Computed values

We ran PBEsol on MgNi2Sb2Ti (space group I-42d, no. 122) and found that its theoretical max. energy gap near EF is 0.370 eV and its theoretical HOMO-LUMO gap is 0.370 eV. In experiments on MgNi2Sb2Ti (alloy, F-43m), the band gap is 0.22 eV (thermal activation of electrical conductivity).